First-principles data

At the r2SCAN+rVV10 level, hexagonal ThCa$_{2}$F$_{6}$ in P6$_{3}$/mmc, hexagonal shows a cell volume per atom of 14 A^3/atom.
At the r2SCAN+rVV10 level, tetragonal Be$_{2}$GeTe$_{4}$ in P$\bar{4}$2c, tetragonal shows a cell volume per atom of 26 A^3/atom.
At the HSE06 level, TlBaSnTaO6 in F-43m shows a cell volume per atom of 14 A^3/atom.
At the r2SCAN level, rock salt lutetium monohydride shows a cell volume per atom of 13 A^3/atom.
According to r2SCAN, cubic ordered Mg$_{0.5}$Zn$_{0.5}$O in Fd$\bar{3}$m, cubic has a cell volume per atom of 10 A^3/atom.
At the r2SCAN level, monoclinic Pt$_{3}$RhSb$_{4}$ in P2/m, monoclinic shows a cell volume per atom of 20 A^3/atom.
According to r2SCAN, Cu3Ta4O12 in R32 has a cell volume per atom of 11 A^3/atom.
According to r2SCAN+rVV10, cubic YRb$_{3}$F$_{6}$ in Ia$\bar{3}$, cubic has a cell volume per atom of 22 A^3/atom. In experiments on YRb3F6 (I4/mmm), the volume is 20.16 Å³/atom (diffraction).
According to r2SCAN, tetragonal GaPd$_{5}$As in P4/mmm, tetragonal has a cell volume per atom of 15 A^3/atom.
According to r2SCAN, hexagonal Ga$_{8}$In$_{7}$Hf$_{24}$B$_{24}$ in P$\bar{6}$2m, hexagonal has a cell volume per atom of 15 A^3/atom.
According to HSE06, tetragonal InBe$_{2}$AgSe$_{4}$ in I$\bar{4}$, tetragonal has a cell volume per atom of 22 A^3/atom.
At the r2SCAN level, orthorhombic Pd$_{9}$BaCs$_{5}$Se$_{12}$ in Fmm2, orthorhombic shows a cell volume per atom of 29 A^3/atom.
According to PBEsol, tetragonal Nb$_{3}$Sc$_{2}$Ba$_{5}$Te$_{5}$ in I4/mmm, tetragonal has a cell volume per atom of 34 A^3/atom.
According to r2SCAN, orthorhombic TiLuO$_{3}$ in Pnma, orthorhombic has a cell volume per atom of 11 A^3/atom.
According to r2SCAN, hexagonal Hf$_{2}$CP in P6$_{3}$/mmc, hexagonal has a cell volume per atom of 15 A^3/atom.
According to r2SCAN, monoclinic Al$_{6}$CoFe$_{5}$ in P2/m, monoclinic has a cell volume per atom of 12 A^3/atom.
At the r2SCAN level, monoclinic Gd$_{22}$Pb$_{2}$O$_{35}$ in P2/m, monoclinic shows a cell volume per atom of 15 A^3/atom.
According to r2SCAN+rVV10, YRhO3 in Pnma has a cell volume per atom of 11 A^3/atom.
According to r2SCAN, monoclinic Zn$_{3}$PCl$_{2}$F in Pm, monoclinic has a cell volume per atom of 21 A^3/atom.
According to r2SCAN+rVV10, BeNiO3 in R-3 has a cell volume per atom of 8 A^3/atom.
At the r2SCANh level, triclinic Ti$_{7}$LaBa$_{31}$BN$_{32}$ in P1, triclinic shows a cell volume per atom of 21 A^3/atom.
According to r2SCAN, tetragonal ordered Ta$_{2}$W$_{9}$As$_{0.5}$P$_{0.5}$ in P4mm, tetragonal has a cell volume per atom of 16 A^3/atom.
According to r2SCAN+rVV10, tetragonal ThLa$_{6}$BaAs$_{7}$S in P4/mmm, tetragonal has a cell volume per atom of 29 A^3/atom.
According to r2SCAN, orthorhombic Al$_{2}$Ba$_{3}$P$_{4}$ in Pnma, orthorhombic has a cell volume per atom of 27 A^3/atom.
According to r2SCAN+rVV10, tetragonal YCsTe$_{4}$ in I4/mcm, tetragonal has a cell volume per atom of 37 A^3/atom.
According to r2SCAN, Ca3YSn8P8 in R-3m has a cell volume per atom of 25 A^3/atom.
At the r2SCAN level, tetragonal Al$_{2}$W$_{4}$BaB$_{4}$ in I$\bar{4}$2m, tetragonal shows a cell volume per atom of 17 A^3/atom.
At the r2SCAN+rVV10 level, triclinic U$_{2}$ScLiO$_{4}$Cl$_{8}$ in P$\bar{1}$, triclinic shows a cell volume per atom of 22 A^3/atom.
At the r2SCAN level, orthorhombic AlMgGdO$_{4}$ in Pmc2$_{1}$, orthorhombic shows a cell volume per atom of 10 A^3/atom.
According to r2SCAN, orthorhombic V$_{3}$BiO$_{9}$ in C222$_{1}$, orthorhombic has a cell volume per atom of 15 A^3/atom.
According to HSE06, zinc-blende AlP in F-43m has a cell volume per atom of 21 A^3/atom.
According to LDA, SrZn3Al2 in Cmmm has a cell volume per atom of 18 A^3/atom.